Task: estimate the HSE06@PBE result for silver plumbite (C2/c) ([100] axis strained uniaxially by -2%).
Answer: computed VBM–CBM gap 2.4 eV

Q: What does DFT (PBEsol) give for PZT 50/50 (P4mm)?
A: The computed VBM–CBM gap is 2.4 eV.

Q: What does PW91 give for Co<sub>2</sub>MoAl intermetallic (Fm-3m)?
A: The computed VBM–CBM gap is 0.0 eV.

Task: estimate the PBE+D3(BJ) result for Hf1 S2 Se1 Te1 Zr1 (Pm) ((001)-plane biaxial strain: -2.4%).
Answer: computed VBM–CBM gap 0.0 eV

Q: What does HSE06@PBE give for ordered Mg<sub>0.5</sub>Zn<sub>0.5</sub>Se (R-3m)?
A: The computed VBM–CBM gap is 1.1 eV.

Task: estimate the DFT (PBEsol) result for Mg2ZnCd3SSe5 (P3m1).
Answer: computed VBM–CBM gap 0.8 eV

Task: estimate the DFT (PBE) result for Fe<sub>2</sub>Ni<sub>3</sub> intermetallic (P-3m1).
Answer: computed VBM–CBM gap 0.0 eV

Q: What does DFT (PBE) give for BaSnZr<sub>2</sub>O<sub>6</sub> (barium tin zirconium oxide) (P4/mmm)?
A: The computed VBM–CBM gap is 3.2 eV.

Task: estimate the HSE06 hybrid DFT result for MgCdNF (P3m1).
Answer: computed VBM–CBM gap 0.2 eV

As measured, unstrained TiS2 (CdI2 type, P-3m1) has a band gap of 0.3 eV (single crystal).
Q: What does PW91 give for titanium disulfide (P-3m1) ((0001)-plane biaxial strain: +3%, cell clamped out of plane)?
A: The computed VBM–CBM gap is 0.0 eV.

Q: What does WC give for ZnGa<sub>2</sub>PbO<sub>6</sub> (zinc gallium lead oxide) (P-6m2)?
A: The computed VBM–CBM gap is 0.0 eV.

In the lab, unstrained LiF (Fm-3m) shows a band gap of 13.6 eV (direct).
Q: What does GW (G0W0 from PBE) give for lithium fluoride (Fm-3m) ((001)-plane biaxial strain: +1%, cell clamped out of plane)?
A: The computed VBM–CBM gap is 13.1 eV.

Task: estimate the DFT-LDA result for MgZnGe2O4 (Pm) (Pm order with 58% unlike pairs).
Answer: computed VBM–CBM gap 1.1 eV

As measured, unstrained HfB2 (P6/mmm) has a band gap of 0 eV (a metal, no gap).
Q: What does PW91 give for AlB2-type HfB2 (P6/mmm) (+2.4% biaxial strain in the (0001) plane)?
A: The computed VBM–CBM gap is 0.0 eV.

Task: estimate the WC result for Mo2 S2 Se1 Te1 (P3m1).
Answer: computed VBM–CBM gap 0.4 eV

Measurements on BaSnO3 (Pm-3m) find a band gap of 3.2 eV (perovskite).
Q: What does WC give for cubic BaSnO3 (Pm-3m)?
A: The computed VBM–CBM gap is 0.4 eV.

Q: What does DFT (PBEsol) give for C1 N4 Ta2 V3 (P3m1)?
A: The computed VBM–CBM gap is 0.0 eV.

Q: What does DFT (PBE) give for Cs<sub>3</sub>PtF<sub>5</sub> (cesium platinum fluoride) (P4/mbm)?
A: The computed VBM–CBM gap is 2.7 eV.

Measurements on TiSi2 (Fddd) at ambient pressure find a band gap of 0 eV (a metal, no gap).
Task: estimate the DFT (PBE) result for C54 titanium disilicide (Fddd) (at 9 gigapascals).
Answer: computed VBM–CBM gap 0.0 eV

Task: estimate the MS2 result for Ge1 O8 Si1 Sn2 (P2/m) ((001)-plane biaxial strain: +1.5%).
Answer: computed VBM–CBM gap 1.7 eV

Experiment gives Li2O (Fm-3m) a band gap of 8.0 eV.
Q: What does GW (G0W0 from PBE) give for α-lithium oxide?
A: The computed VBM–CBM gap is 7.4 eV.

Q: What does RPBE give for BaSrHf2O6 (P4/mmm) (+1.6% uniaxial strain along [100])?
A: The computed VBM–CBM gap is 3.8 eV.

Experiment gives InP0.4As0.6 (alloy, F-43m) a band gap of 0.79 eV (film, 77 K, photoluminescence).
Task: estimate the DFT-LDA result for ordered InP<sub>0.4</sub>As<sub>0.6</sub> (Imm2) ((010)-plane biaxial strain: +1%).
Answer: computed VBM–CBM gap 0.0 eV

In the lab, unstrained TaTe4 (P4/mcc) shows a band gap of 0 eV (metallic, no gap).
Task: estimate the HSE06 hybrid DFT result for TaTe4 (P4/mcc) (-3.6% biaxial strain in the (001) plane).
Answer: computed VBM–CBM gap 0.0 eV